First-principles data

In4YN5 in Cmc2_1, #36 by DFT (r2SCAN) -> volume 16 Å³ per atom
ZnPd2SiO5 in I41/a by DFT (r2SCAN) -> volume 14 Å³ per atom
Li2NiO2 in P-3m1 by r2SCAN+U -> volume 8 Å³ per atom [lab value: Li2NiO2 (Immm): volume = 9.39 Å³/atom (diffraction)]
ScIr2 in P63/mmc by DFT (r2SCAN) -> volume 17 Å³ per atom [lab value: ScIr2 (Fd-3m): volume = 16.53 Å³/atom (diffraction)]
LuFe6Co4Si2 in Immm by DFT (r2SCAN) -> volume 13 Å³ per atom
Ge3SiTe5 in P2_1/c, #14 by r2SCAN+rVV10 -> volume 30 Å³ per atom
FeAcSiH in P4/nmm, #129 by DFT (r2SCAN) -> volume 18 Å³ per atom
L12 AlFe3 by DFT (r2SCAN) -> volume 12 Å³ per atom
GaSbO4 in P-42_1m, #113 by DFT (r2SCAN) -> volume 11 Å³ per atom
Ti3VMn2C in Fd-3m, no spin by DFT (r2SCAN) -> volume 13 Å³ per atom
Sn2MgAs2 in R-3m, #166, no spin by r2SCAN+rVV10 -> volume 24 Å³ per atom
La7As8 in P-1, #2 by r2SCAN+rVV10 -> volume 29 Å³ per atom
Ni2CuC2 in P-3m1 by DFT (r2SCAN) -> volume 10 Å³ per atom
CaCd7Al4As4S8 in R3m by r2SCAN+rVV10 -> volume 24 Å³ per atom
BeB2C2 in P6_3/mmc, #194 by DFT (r2SCAN) -> volume 8 Å³ per atom
VFeMgO4 in Imma, #74 by r2SCAN+U -> volume 10 Å³ per atom
NaBiReTcO6 in R3 by DFT (r2SCAN) -> volume 12 Å³ per atom
V3Na5F14 in P4/mnc, #128 by r2SCAN+U -> volume 12 Å³ per atom
Mo2O2BrCl5 in P2_1, #4 by r2SCAN+U+rVV10 -> volume 23 Å³ per atom
spinel Ti2MgS4 by DFT (r2SCAN) -> volume 20 Å³ per atom
Ca3ZrO5 in P3 by DFT (r2SCAN) -> volume 14 Å³ per atom
Pd3MnLi2 in R-3m, #166 by DFT (r2SCAN) -> volume 14 Å³ per atom
BaMn2P2 in I4/mmm by r2SCAN+rVV10 -> volume 21 Å³ per atom [lab value: volume = 21.29 Å³/atom (diffraction)]
cubic perovskite VPbO3 by DFT (r2SCAN) -> volume 12 Å³ per atom [lab value: VPbO3 (P4mm): volume = 13.49 Å³/atom (293 K, diffraction)]